Calculated properties

* Ca2PtO4 (No. 65): MACE-MPA-0 (machine-learned potential) isotropic shear modulus μ (Hill approximation) 47.82 GPa, polycrystalline Young's modulus (Hill) 123.1 GPa, polycrystalline Poisson's ratio ν (Hill average) 0.287, longitudinal sound speed in the polycrystalline material 5.393 km s⁻¹, vt (polycrystal) 2.945 km s⁻¹, elastic-constant Debye temperature TD 400.1 K
* RbLiTlSb (No. 160): PET-OMat-S (machine-learned potential) C44 6.14 GPa, polycrystalline Poisson's ratio ν (Hill average) 0.264, longitudinal sound speed in the polycrystalline material 2.311 km s⁻¹, vt (polycrystal) 1.309 km s⁻¹, elastic-constant Debye temperature TD 131.6 K
* Cr2MoRh6Pt3 (No. 12): r2SCAN meta-GGA magnetic moment 0.41 μB/atom
* TiNbAl (No. 194): DFT (PBEsol) B0 147 GPa
* RhPtCu2Te8 (No. 12): DFT-LDA (remark: doubtful: it includes the strain energy of another functional's geometry) ΔH_mix relative to PtCuTe4 (P2/m) and RhCuTe4 (P2/m) 2.807 meV/atom
* Ba3STe2 (No. 164): mTASK harmonic mean of the directional hole effective masses 0.628 m_e
* PtNiGe (No. 129): DFT (PBEsol) (remark: without LO-TO splitting) maximum zone-center phonon frequency (no LO-TO splitting) 286 cm-1
* lithium metagermanate (No. 36): DFT (PBEsol) lowest optical phonon frequency at Γ (imaginary shown as negative) 150.1 cm-1, average κL at 300 K 12.21 W m⁻¹ K⁻¹, isotopically pure lattice thermal conductivity κ_pure at 300 K, averaged over x, y and z 12.49 W m⁻¹ K⁻¹
* Rb2LiSb (No. 216): HSE06 hybrid DFT volume per atom 34.3 Å^3/atom
* CaMn2As2 (No. 11): PET-OMat-S (machine-learned potential) volume per atom 18.4 Å^3/atom
* Pb2Se3 (No. 166): r²SCAN+rVV10 volume per atom 27.4 Å^3/atom
* K4Pd2S3O3 (Cm): r²SCAN+rVV10 volume per atom 18.9 Å^3/atom
* Ga5N3P2 (No. 166): PET-OMAD-S (machine-learned potential) isotropic shear modulus μ (Hill approximation) 54.61 GPa, polycrystalline Young's modulus (Hill) 145.8 GPa, C11 206.9 GPa, C12 139.5 GPa, C13 90.33 GPa, C33 269.6 GPa
* rhombohedral indium(II) selenide, +3.38% shear strain between [1-100] and [11-20]: DFT-LDA (remark: without LO-TO splitting) maximum zone-center phonon frequency (no LO-TO splitting) 230 cm-1 [experimental value: unstrained InSe (gamma (layered), R3m): highest zone-centre phonon = 227 cm⁻¹ (Raman)]
* InGaPSb (R3m): WC average DOS within approximately ±0.2 eV of the Fermi level 0.075 states/eV per atom
* Au4CuSi (No. 123): AM05 heat of formation 0.04 eV atom⁻¹
* Ca2Co4B4ON (No. 65): DFT (PBEsol) volume per atom 10.1 Å^3/atom
* Mo6PtRh (No. 200): PET-OMAD-S (machine-learned potential) volume per atom 15.1 Å^3/atom
* BaBiAsO6 (No. 149): BEEF-vdW isotropic shear modulus μ (Hill approximation) 36.24 GPa, polycrystalline Young's modulus (Hill) 94.49 GPa, C11 169.9 GPa, C12 81.94 GPa, C13 41.01 GPa
* SnReS4 (No. 8): optB88-vdW heat of formation -0.35 eV atom⁻¹
* HfO2 (Pa-3): HSE06 hybrid DFT calculated energy band gap 5.55 eV [experimental value: HfO2 (phase not stated): band gap = 6.0 eV (gate oxide)]
* Pd3TeSe (R3): r2SCAN meta-GGA average DOS within approximately ±0.4 eV of the Fermi level 0.366 states/eV per atom, ω_max(Γ) of the simulation cell 204.6 cm-1, ΔH_mix relative to Pd3Te2 (R32) and Pd3Se2 (R32) -1.751 meV/atom
* BaB2SnO6 (No. 148), -0.5% biaxial strain in the (0001) plane: DFT (PBEsol) strain energy 0.373 meV/atom, average in-plane stress (σxx + σyy)/2 (tensile > 0) -0.926 GPa
* SrSnN (No. 129): rVV10 calculated energy band gap 0.00 eV
* B2 PdAl, +3.38% shear strain between [110] and [001]: AM05 lowest optical phonon frequency at Γ (imaginary shown as negative) 222.5 cm-1
* scandium monoselenide (No. 187): rev-vdW-DF2 volume per atom 20.4 Å^3/atom [experimental value: ScSe (Fm-3m): volume = 20.09 Å³/atom (diffraction)]
* TiRhAg2 (No. 139), at 3 GPa: HSE06 hybrid DFT volume per atom 15.4 Å^3/atom
* Zn3SSe2 (No. 36): DFT (PBEsol) heat of formation -0.72 eV atom⁻¹
* Ca2H2BrI (No. 99): r2SCAN meta-GGA theoretical density 3.593 g/cm3, mean nearest-neighbour distance 2.598 Å, a 3.932 Å, lattice parameter c 8.640 Å, avg. NN distance at the Ca site (4 neighbors) 2.333 Å
* N2H8AtCl (No. 216), at 1.5 GPa: r2SCAN meta-GGA static dielectric constant 8.4
* fergusonite lutetium orthoniobate (No. 15): r2SCAN meta-GGA lowest optical phonon frequency at Γ (imaginary shown as negative) 113.5 cm-1, mean high-frequency relative permittivity 4.621, n_avg (long-wavelength limit, mean over directions) 2.150
* ordered OsAl0.5In0.5O4 (No. 2): DFT (PBEsol) B0 227 GPa